First-principles data

PBE0@PBE run on InGaN2, slab cut parallel to the (11-20) plane, ≈8-Å-thick layer with the outermost In substituted by As, indices in the ordered crystal's lattice basis finished: calculated smallest direct gap = 2.753 eV
GGA-PBEsol run on YSc2N3 (110) surface (#139), 4.6 Å slab finished: calculated smallest direct gap = 0.283 eV
HSE06@PBE run on Ga3AlIn2N6 (P31m), (10-10) surface, 9.9 Å film finished: calculated smallest direct gap = 2.366 eV
PBE+D3 run on Bi3SbTe6 (Pm), sheet, 2 layers finished: calculated smallest direct gap = 0.497 eV
HSE06@PBE run on GaAlPSb (#160) finished: calculated smallest direct gap = 1.037 eV
HSE run on Sn2AsBr (Pmn21) finished: calculated smallest direct gap = 1.175 eV
HSE06@PBE run on Al2CS (11-20) surface (#160), 8.7 Å slab finished: calculated smallest direct gap = 1.608 eV
HSE06@PBE run on GeHfO4 (010) surface (#11), 5.8 Å slab finished: calculated smallest direct gap = 6.203 eV
GGA-PBEsol run on LiBiSeTe (100) surface (#31), 4.5 Å slab finished: calculated smallest direct gap = 1.218 eV
HSE06@PBE run on MgZnTe2 (11-20) surface (#156), 6.6 Å slab finished: calculated smallest direct gap = 3.126 eV
PW91 run on B4 MgO finished: calculated smallest direct gap = 3.592 eV; vs measured: MgO (Fm-3m): band gap = 7.8 eV
DFT-LDA run on SnGe2N4 (010) surface (#11), 8.0 Å slab finished: calculated smallest direct gap = 0.265 eV
HSE06@PBE run on HfZrS4 (#12), two-dimensional (2D) nanosheet, N = 2 layers finished: calculated smallest direct gap = 2.136 eV
HSE06@PBE run on Ga3AlAs4 (11-20) surface (#156), 4.0 Å slab finished: calculated smallest direct gap = 2.579 eV; vs measured: Ga0.75Al0.25As (alloy, F-43m): band gap = 1.81 eV (film, 300 K, direct, reflectivity)
DFT-LDA run on InP, slab cut parallel to the (110) plane, ca. 12 Å thick finished: calculated smallest direct gap = 1.046 eV
GGA-PBEsol run on In3Al2P5 (R3m), (11-20) surface, 6.1 Å film finished: calculated smallest direct gap = 0.726 eV; vs measured: In3Al2P5 (alloy, P63mc): band gap = 2.23 eV (nanostructure, 300 K, photoluminescence)